Computed values

When SrPtCd in Pnma is calculated with r²SCAN, the bulk modulus K is 67 GPa.

We ran r²SCAN on TaRuB in Pmma and found that its bulk modulus K is 308 GPa.

When TiW5 in Cmmm is calculated with r²SCAN, the bulk modulus K is 279 GPa.

We ran r²SCAN on Ho5SiSe5 in C2/m and found that its bulk modulus K is 68 GPa.

When BiMgO3 in R3 is calculated with r²SCAN, the bulk modulus K is 123 GPa.

We ran r²SCAN on ScAlO3 in P6_3cm and found that its bulk modulus K is 204 GPa. In the lab, ScAlO3 (GdFeO3-type perovskite, Pnma) shows a bulk modulus of 218 GPa (isothermal, from high-pressure compression).

We ran r²SCAN+rVV10 on CdIn4Sb4S in I-4 and found that its bulk modulus K is 47 GPa.

We ran r²SCAN on La2Ir5B4 in Fmmm and found that its bulk modulus K is 218 GPa.

We ran r²SCAN+U on Mn2FeTaO6 in R3 and found that its bulk modulus K is 182 GPa.

We ran r²SCAN on Ti3MnB4 in Pmmm and found that its bulk modulus K is 219 GPa.

When CaAgZn in C2/m is calculated with r²SCAN, the bulk modulus K is 53 GPa.

We ran r²SCAN on Sc2Ni2Tl in Cmmm and found that its bulk modulus K is 96 GPa.

When La3In5O12 in Ia-3d is calculated with r²SCAN, the bulk modulus K is 131 GPa.

When Ni2B in Pnma is calculated with r²SCAN, the bulk modulus K is 272 GPa. Experimentally, Ni2B (I4/mcm) has a bulk modulus of 236.8 GPa (powder, high-pressure X-ray diffraction).

We ran r²SCAN on Ho2Al3Si2 in C2/m and found that its bulk modulus K is 95 GPa.

When Hf2In5 in P4/mbm is calculated with r²SCAN, the bulk modulus K is 82 GPa.